crystal, space group, case, measured, functional, result
Pt3N, P6322, -, -, DFT-PBEsol, "elastic stiffness constant C33 302.0 GPa; elastic stiffness constant C44 39.89 GPa; Poisson's ratio νH in the Hill approximation 0.449; polycrystalline P-wave velocity 4.021 km/s; speed of sound (shear waves, polycrystal) 1.224 km/s; θD from the mean sound velocity 174.7 K"
Cd3S2Te, I-4m2, -, -, r²SCAN+D3(BJ), "elastic stiffness constant C33 61.63 GPa; elastic stiffness constant C44 20.61 GPa; Poisson's ratio νH in the Hill approximation 0.375; polycrystalline P-wave velocity 3.773 km/s; speed of sound (shear waves, polycrystal) 1.690 km/s; θD from the mean sound velocity 187.1 K"
Mg2SSe, R3m, -, -, DFT-PBEsol, "elastic stiffness constant C33 86.96 GPa; elastic stiffness constant C44 14.02 GPa; Poisson's ratio νH in the Hill approximation 0.358; polycrystalline P-wave velocity 5.235 km/s; speed of sound (shear waves, polycrystal) 2.465 km/s; θD from the mean sound velocity 285.2 K"
delta′-niobium(III) nitride, P63/mmc, -, "NbN (hexagonal epsilon-NbN, P63/mmc): Poisson's ratio 0.272 (ceramic, 300 K, ultrasonic interferometry), longitudinal speed of sound 8.77 km/s (ceramic, 300 K, ultrasonic interferometry), transverse speed of sound 4.91 km/s (ceramic, 300 K, ultrasonic interferometry), Debye temperature 738 K (ceramic, 300 K, from elastic constants, ultrasonic interferometry)", DFT-r2SCAN, "elastic stiffness constant C33 670.8 GPa; elastic stiffness constant C44 210.6 GPa; Poisson's ratio νH in the Hill approximation 0.236; polycrystalline P-wave velocity 8.615 km/s; speed of sound (shear waves, polycrystal) 5.061 km/s; θD from the mean sound velocity 759.0 K"
MoCrS4, P-6m2, -, -, PBE+D3(BJ), elastic stiffness constant C33 58.51 GPa; elastic stiffness constant C44 19.95 GPa
chalcopyrite AgGaSe2, I-42d, -, "C33 70.7 GPa (inelastic neutron scattering), C44 21.2 GPa (inelastic neutron scattering), Debye temperature 156 K (chalcopyrite)", DFT-PBEsol, "elastic stiffness constant C33 71.15 GPa; elastic stiffness constant C44 23.09 GPa; Poisson's ratio νH in the Hill approximation 0.361; polycrystalline P-wave velocity 3.854 km/s; speed of sound (shear waves, polycrystal) 1.795 km/s; θD from the mean sound velocity 207.8 K"
Mg4ZnO5, I4/m, -, -, DFT-PBE, "elastic stiffness constant C33 261.6 GPa; elastic stiffness constant C44 128.9 GPa; Poisson's ratio νH in the Hill approximation 0.223; polycrystalline P-wave velocity 8.428 km/s; speed of sound (shear waves, polycrystal) 5.033 km/s; θD from the mean sound velocity 777.5 K"
S, P3221, -, -, DFT-PBEsol, elastic stiffness constant C33 119.6 GPa; elastic stiffness constant C44 8.57 GPa
HgMg3S2Se2, P3m1, -, -, DFT-r2SCAN, "elastic stiffness constant C33 89.74 GPa; elastic stiffness constant C44 14.47 GPa; Poisson's ratio νH in the Hill approximation 0.356; polycrystalline P-wave velocity 4.354 km/s; speed of sound (shear waves, polycrystal) 2.061 km/s; θD from the mean sound velocity 234.9 K"
BiRuO3, R3c, -, -, DFT-PBE, elastic stiffness constant C33 135.3 GPa; elastic stiffness constant C44 76.20 GPa
In3AlN4, R-3m, -, -, DFT-r2SCAN, "elastic stiffness constant C33 427.2 GPa; elastic stiffness constant C44 111.3 GPa; Poisson's ratio νH in the Hill approximation 0.262; polycrystalline P-wave velocity 6.802 km/s; speed of sound (shear waves, polycrystal) 3.862 km/s; θD from the mean sound velocity 565.9 K"
SrBaF4, P4/mmm, -, -, DFT-PBEsol, "elastic stiffness constant C33 113.3 GPa; elastic stiffness constant C44 27.73 GPa; Poisson's ratio νH in the Hill approximation 0.308; polycrystalline P-wave velocity 4.730 km/s; speed of sound (shear waves, polycrystal) 2.492 km/s; θD from the mean sound velocity 318.4 K"
Sr2TiBiO6, P4/mmm, -, -, DFT (LDA), elastic stiffness constant C33 308.4 GPa; elastic stiffness constant C44 56.93 GPa
HfW5N6, P-6m2, -, -, DFT-PBEsol, "elastic stiffness constant C33 559.9 GPa; elastic stiffness constant C44 102.0 GPa; Poisson's ratio νH in the Hill approximation 0.332; polycrystalline P-wave velocity 5.892 km/s; speed of sound (shear waves, polycrystal) 2.954 km/s; θD from the mean sound velocity 453.9 K"
BaTaPO2, P4/mmm, -, -, DFT-PBEsol, "elastic stiffness constant C33 270.7 GPa; elastic stiffness constant C44 55.03 GPa; Poisson's ratio νH in the Hill approximation 0.258; polycrystalline P-wave velocity 5.786 km/s; speed of sound (shear waves, polycrystal) 3.303 km/s; θD from the mean sound velocity 425.9 K"
aluminium orthoborate, R-3c, on the lattice of GaBO3, -, DFT-PBEsol, "elastic stiffness constant C33 252.9 GPa; elastic stiffness constant C44 82.86 GPa; Poisson's ratio νH in the Hill approximation 0.203; polycrystalline P-wave velocity 9.484 km/s; speed of sound (shear waves, polycrystal) 5.788 km/s; θD from the mean sound velocity 928.1 K"
In2AlP3, I-4m2, -, -, DFT (LDA), "elastic stiffness constant C33 105.3 GPa; elastic stiffness constant C44 49.36 GPa; Poisson's ratio νH in the Hill approximation 0.285; Vickers hardness HV from an empirical formula 5.690 GPa; polycrystalline P-wave velocity 5.499 km/s; speed of sound (shear waves, polycrystal) 3.017 km/s"
TaMoS4, P-6m2, -, -, DFT (LDA), elastic stiffness constant C33 76.85 GPa; elastic stiffness constant C44 17.80 GPa
TiMoN2, P63/mmc, -, -, DFT-PBE, "elastic stiffness constant C33 743.7 GPa; elastic stiffness constant C44 214.2 GPa; Poisson's ratio νH in the Hill approximation 0.224; polycrystalline P-wave velocity 8.984 km/s; speed of sound (shear waves, polycrystal) 5.357 km/s; θD from the mean sound velocity 822.0 K"
Ge3Si3N8, R3, -, -, DFT-PBEsol, "elastic stiffness constant C33 468.0 GPa; elastic stiffness constant C44 105.8 GPa; Poisson's ratio νH in the Hill approximation 0.275; Vickers hardness HV from an empirical formula 18.28 GPa; polycrystalline P-wave velocity 9.104 km/s; speed of sound (shear waves, polycrystal) 5.069 km/s"
hexagonal cadmium(II) telluride, -, -, "CdTe (sphalerite, F-43m): Debye temperature 164 K (0 K); CdTe (zincblende, F-43m): Poisson's ratio 0.41, longitudinal speed of sound 3.4 km/s (300 K), transverse speed of sound 1.7 km/s (300 K)", DFT-r2SCAN, "elastic stiffness constant C33 69.46 GPa; elastic stiffness constant C44 11.54 GPa; Poisson's ratio νH in the Hill approximation 0.347; polycrystalline P-wave velocity 3.214 km/s; speed of sound (shear waves, polycrystal) 1.556 km/s; θD from the mean sound velocity 158.7 K"
Cd3ZnSSe3, R3m, -, -, DFT-PBE, "elastic stiffness constant C33 83.04 GPa; elastic stiffness constant C44 15.57 GPa; Poisson's ratio νH in the Hill approximation 0.338; polycrystalline P-wave velocity 3.782 km/s; speed of sound (shear waves, polycrystal) 1.870 km/s; θD from the mean sound velocity 208.0 K"
w-boron nitride, -, -, "Knoop hardness 33.3 GPa (Knoop microhardness), longitudinal speed of sound 16000 m/s (wurtzite, orientational average, inelastic X-ray scattering), transverse speed of sound 11450 m/s (wurtzite, orientational average, inelastic X-ray scattering); BN (cubic, F-43m): Poisson's ratio 0.15", PBE+D3(BJ), "elastic stiffness constant C33 1049 GPa; elastic stiffness constant C44 337.6 GPa; Poisson's ratio νH in the Hill approximation 0.118; Vickers hardness HV from an empirical formula 59.39 GPa; polycrystalline P-wave velocity 16.09 km/s; speed of sound (shear waves, polycrystal) 10.59 km/s"
tungsten(IV) telluride, R3m, -, -, DFT (LDA), elastic stiffness constant C33 59.71 GPa; elastic stiffness constant C44 23.65 GPa
wurtzite zinc monosulfide, P63mc, -, "C33 140 GPa (single crystal, ultrasonic), C44 29 GPa (single crystal, ultrasonic), Poisson's ratio 0.31 (single crystal); ZnS (cubic, F-43m): Debye temperature 315 K (300 K); ZnS (sphalerite, F-43m): longitudinal speed of sound 5.31 km/s, transverse speed of sound 2.56 km/s", DFT-PBEsol, "elastic stiffness constant C33 150.4 GPa; elastic stiffness constant C44 28.49 GPa; Poisson's ratio νH in the Hill approximation 0.311; polycrystalline P-wave velocity 5.435 km/s; speed of sound (shear waves, polycrystal) 2.845 km/s; θD from the mean sound velocity 353.5 K"
wurtzite aluminium antimonide, P63mc, -, "AlSb (F-43m): Knoop hardness 4 GPa, longitudinal speed of sound 4.85 km/s (298 K), transverse speed of sound 2.84 km/s; AlSb (zincblende, F-43m): Poisson's ratio 0.33", DFT-PBE, "elastic stiffness constant C33 104.4 GPa; elastic stiffness constant C44 23.03 GPa; Poisson's ratio νH in the Hill approximation 0.260; Vickers hardness HV from an empirical formula 4.255 GPa; polycrystalline P-wave velocity 4.615 km/s; speed of sound (shear waves, polycrystal) 2.627 km/s"
dibismuth tritelluride, R-3m, -, "C33 47.68 GPa (single crystal, 300 K), C44 25 GPa (Brillouin scattering near the c axis)", PBE+D3(BJ), elastic stiffness constant C33 50.51 GPa; elastic stiffness constant C44 35.51 GPa; Poisson's ratio νH in the Hill approximation 0.244
K4SnP2, R-3m, -, -, DFT-PBEsol, "elastic stiffness constant C33 20.66 GPa; elastic stiffness constant C44 6.20 GPa; Poisson's ratio νH in the Hill approximation 0.291; polycrystalline P-wave velocity 3.387 km/s; speed of sound (shear waves, polycrystal) 1.837 km/s; θD from the mean sound velocity 185.7 K"
KO3Cl phase II, R3m, -, -, DFT-PBEsol, "elastic stiffness constant C33 13.66 GPa; elastic stiffness constant C44 12.08 GPa; Poisson's ratio νH in the Hill approximation 0.234; polycrystalline P-wave velocity 3.426 km/s; speed of sound (shear waves, polycrystal) 2.020 km/s; θD from the mean sound velocity 261.7 K"
NaAlTe2, I4/mcm, -, -, DFT-PBEsol, elastic stiffness constant C33 78.77 GPa; elastic stiffness constant C44 12.81 GPa; Poisson's ratio νH in the Hill approximation 0.343
GeSi7, P-4m2, -, -, DFT-PBEsol, "elastic stiffness constant C33 151.2 GPa; elastic stiffness constant C44 71.88 GPa; Poisson's ratio νH in the Hill approximation 0.229; Vickers hardness HV from an empirical formula 9.054 GPa; polycrystalline P-wave velocity 7.902 km/s; speed of sound (shear waves, polycrystal) 4.683 km/s"
tetragonal zirconium(IV) oxide, -, -, "Poisson's ratio 0.31 (tetragonal, TZP ceramic); ZrO2 (phase not stated): longitudinal speed of sound 7020 m/s (ceramic, sample density 5.70 g/cm3), transverse speed of sound 3660 m/s, or 3.66 km/s (ceramic, sample density 5.70 g/cm3)", DFT-PBEsol, "elastic stiffness constant C33 311.6 GPa; elastic stiffness constant C44 34.26 GPa; Poisson's ratio νH in the Hill approximation 0.322; polycrystalline P-wave velocity 6.907 km/s; speed of sound (shear waves, polycrystal) 3.538 km/s; θD from the mean sound velocity 528.9 K"